Calculations on cubic cadmium(II) selenide (space group F-43m) (-3% axial strain in the [111] direction) with DFT-PBEsol yield a calculated lowest direct band-gap energy E_dir of 0.368 eV. Experimentally, unstrained CdSe (sphalerite, F-43m) has a band gap of 1.7 eV (300 K, direct). Calculations on rhombohedral InGa4P3As2 (space group R3m) (1.5 GPa) with DFT-HSE06 yield a calculated lowest direct band-gap energy E_dir of 1.669 eV. Calculations on rhombohedral zinc aluminum sulfide (space group R-3m) with GW (G0W0 from r2SCAN) yield a calculated lowest direct band-gap energy E_dir of 3.053 eV. With DFT-HSE06, we obtain for triclinic B6N2P2SbAs (space group P1) a calculated lowest direct band-gap energy E_dir of 1.601 eV. Calculations on CdZn3Se4 (space group P-43m) (on the lattice of MgZn3Se4) with DFT-HSE06 yield a calculated lowest direct band-gap energy E_dir of 2.163 eV. As measured, CdZn3Se4 (alloy, F-43m) has a band gap of 2.46 eV (film, 15 K, photoluminescence). With B1WC, we obtain for monoclinic MgNb2S6 (space group C2/m) (constrained to the MgV2S6 lattice) a calculated lowest direct band-gap energy E_dir of 2.226 eV. Calculations on MgZn5Se2Te4 (space group P3m1) with DD-RSH-CAM yield a calculated lowest direct band-gap energy E_dir of 2.142 eV. Calculations on t-hafnium(IV) oxide (+5.4% [001]/[110] shear strain) with M06-2X yield a calculated lowest direct band-gap energy E_dir of 9.445 eV. As measured, unstrained HfO2 (phase not stated) has a smallest direct gap of 5.9 eV. Calculations on PbZn3Te4 (space group P-43m) with DFT-r2SCAN yield a calculated lowest direct band-gap energy E_dir of 1.427 eV. With GW (G0W0 from r2SCAN), we obtain for Cd2YBiO6 (space group R3) a calculated lowest direct band-gap energy E_dir of 2.619 eV. With r2SCAN+rVV10, we obtain for monoclinic SnPt2Se6 (space group C2/m) a calculated lowest direct band-gap energy E_dir of 1.233 eV. With r2SCANh, we obtain for trigonal Mg2Zn2S3Te (space group P3m1) (constrained to the Cd2Zn2S3Te lattice) a calculated lowest direct band-gap energy E_dir of 1.122 eV. With DFT-PBEsol, we obtain for monoclinic CsPdBr3 (space group C2/m) (biaxially strained by +1.5% in the (100) plane) a calculated lowest direct band-gap energy E_dir of 1.265 eV. Calculations on cubic perovskite YAlO3 (space group Pm-3m) with AM05 yield a calculated lowest direct band-gap energy E_dir of 3.435 eV. Calculations on monoclinic Ca3Sn2PbTe6 (space group C2/m) (biaxially strained by +1% in the (001) plane) with DD-r2SCANH+SOC yield a calculated lowest direct band-gap energy E_dir of 0.236 eV. With DFT-HSE06, we obtain for tetragonal ordered Hg0.5Zn0.5Se (space group P-4m2) (6 GPa) a calculated lowest direct band-gap energy E_dir of 1.127 eV. With DFT-HSE06, we obtain for AgSr2LaSe4 (space group P2/m) a calculated lowest direct band-gap energy E_dir of 2.237 eV, a harmonic average of the effective mass of holes over crystal directions of 0.558 m₀, a G_VRH of 22.51 GPa, an aggregate Young's modulus Y (VRH) of 58.49 GPa, a Poisson's ratio (Hill) of 0.299 and an aggregate compressional wave velocity VP of 3.846 km/s. Calculations on ZnAgGaSe2S (space group P1) with DFT-HSE06 yield a calculated lowest direct band-gap energy E_dir of 1.453 eV. Calculations on orthorhombic NaLi2Zr3Rh3Sn3 (space group Imm2) (6 GPa) with DFT (LDA) yield a calculated lowest direct band-gap energy E_dir of 1.444 eV. With DFT-HSE06, we obtain for CsSrBiBr6 (space group P312) a calculated lowest direct band-gap energy E_dir of 4.501 eV. With DFT-HSE06, we obtain for In3Ga5N8 (space group P3m1) a calculated lowest direct band-gap energy E_dir of 1.439 eV. Calculations on YAlN2 (space group P3m1) (-1.5% uniaxial strain along [1-100]) with DFT-r2SCAN yield a calculated lowest direct band-gap energy E_dir of 3.033 eV. Calculations on SrCa5P3At3 (space group Cm) (at 6 GPa) with LAK yield a calculated lowest direct band-gap energy E_dir of 2.242 eV. With AM05, we obtain for K2NiF4-type Rb2MgF4 (+3% strain along the [100] axis, no transverse cell relaxation) a calculated lowest direct band-gap energy E_dir of 6.429 eV.